Simulation summary

[HSE06] Sr₂CrWO₆ (strontium chromium tungsten oxide) (I4/mmm): theoretical minimum direct energy gap = 0.85 eV
[HSE06] CaSb₂O₄ (C2/m): theoretical minimum direct energy gap = 4.02 eV, theoretical band gap including spin-orbit coupling = 3.66 eV, theoretical direct gap E_g,dir with spin-orbit coupling included = 4.01 eV
[GW (G0W0@r2SCAN)] MgCd₂S₃ (magnesium cadmium sulfide) (Cmc2₁): theoretical minimum direct energy gap = 3.39 eV, quasiparticle weight at the valence band maximum = 0.77, quasiparticle weight at the conduction band minimum = 0.82, theoretical band gap including spin-orbit coupling = 3.38 eV, theoretical direct gap E_g,dir with spin-orbit coupling included = 3.38 eV
[r2SCAN+rVV10] MgGeF₄ (C2): theoretical minimum direct energy gap = 4.87 eV
[HSE06] K₃Ce₃CdS₈ (potassium cerium cadmium sulfide) (C2/m): theoretical minimum direct energy gap = 1.39 eV
[GW (G0W0@r2SCAN)] AgBiP2S6 (P-1): theoretical minimum direct energy gap = 2.28 eV, quasiparticle weight at the valence band maximum = 0.76, quasiparticle weight at the conduction band minimum = 0.79, theoretical band gap including spin-orbit coupling = 1.74 eV, theoretical direct gap E_g,dir with spin-orbit coupling included = 1.95 eV; vs measured: band gap 1.7 eV (powder, 295 K, diffuse reflectance)
[r2SCAN+rVV10] C₆H₁₁Cl₂N₃O₁₀ (P1̄): theoretical minimum direct energy gap = 3.53 eV
[GW (G0W0@r2SCAN)] ordered GeSe₀.₇₅S₀.₂₅ (P1̄): theoretical minimum direct energy gap = 1.61 eV, quasiparticle weight at the valence band maximum = 0.76, quasiparticle weight at the conduction band minimum = 0.78, theoretical band gap including spin-orbit coupling = 1.60 eV, theoretical direct gap E_g,dir with spin-orbit coupling included = 1.60 eV; vs measured: GeSe0.75S0.25 (alloy, Pnma): band gap 1.27 eV (nanostructure, diffuse reflectance)
[HSE06] Li₃Tb₂TmSe₆ (lithium terbium thulium selenide) (C2/m) (remark: 4f levels left out): theoretical minimum direct energy gap = 2.96 eV
[r²SCAN] CaPuB₂O₆ (R3̄): theoretical minimum direct energy gap = 1.36 eV, theoretical band gap including spin-orbit coupling = 1.34 eV
[HSE06] Ag₂CdSnS₄ (silver cadmium tin sulfide) (Pmn2₁): theoretical minimum direct energy gap = 1.41 eV, theoretical band gap including spin-orbit coupling = 1.41 eV, theoretical direct gap E_g,dir with spin-orbit coupling included = 1.41 eV
[HSE06] Tl₃In₃CrBr₈ (thallium indium chromium bromide) (C2/m): theoretical minimum direct energy gap = 2.13 eV, theoretical band gap including spin-orbit coupling = 2.10 eV
[HSE06] Rb₂SnI₆O₁₈ (R3̄): theoretical minimum direct energy gap = 4.77 eV, theoretical band gap including spin-orbit coupling = 4.53 eV, theoretical direct gap E_g,dir with spin-orbit coupling included = 4.71 eV
[HSE06] BaMn₂P₂O₈ (C2): theoretical minimum direct energy gap = 4.61 eV
[HSE06] InSBr (P2₁/c): theoretical minimum direct energy gap = 3.22 eV, theoretical band gap including spin-orbit coupling = 3.21 eV
[HSE06] β-KrF₂: theoretical minimum direct energy gap = 5.04 eV, theoretical band gap including spin-orbit coupling = 4.77 eV
[HSE06] BaZrSe₃ (barium zirconium selenide) (Pnma): theoretical minimum direct energy gap = 1.36 eV, theoretical band gap including spin-orbit coupling = 1.18 eV, theoretical direct gap E_g,dir with spin-orbit coupling included = 1.18 eV
[HSE06] PdSe₂Br₂ (C2/m): theoretical minimum direct energy gap = 0.56 eV, theoretical band gap including spin-orbit coupling = 0.35 eV, theoretical direct gap E_g,dir with spin-orbit coupling included = 0.49 eV
[HSE06] BaCu₄Te₃ (barium copper telluride) (Cmcm): theoretical minimum direct energy gap = 0.73 eV, theoretical band gap including spin-orbit coupling = 0.39 eV, theoretical direct gap E_g,dir with spin-orbit coupling included = 0.61 eV
[HSE06] AlIn₂AsSe₃ (Cm): theoretical minimum direct energy gap = 1.37 eV, theoretical band gap including spin-orbit coupling = 1.36 eV
[HSE06] Rb₂K₄Co₂O₅ (rubidium potassium cobalt oxide) (P4₂/mnm): theoretical minimum direct energy gap = 2.86 eV
[HSE06] C₂H₂BF₃IN (P2₁/c): theoretical minimum direct energy gap = 4.03 eV, theoretical band gap including spin-orbit coupling = 3.69 eV, theoretical direct gap E_g,dir with spin-orbit coupling included = 3.83 eV
[HSE06] Cs-K-Cd-Sn compound Cs₃KCd₂Sn₂ (Pm): theoretical minimum direct energy gap = 0.69 eV, theoretical band gap including spin-orbit coupling = 0.66 eV, theoretical direct gap E_g,dir with spin-orbit coupling included = 0.69 eV
[HSE06] AuRhS2 (C2/c): theoretical minimum direct energy gap = 1.23 eV, theoretical band gap including spin-orbit coupling = 1.00 eV, theoretical direct gap E_g,dir with spin-orbit coupling included = 1.16 eV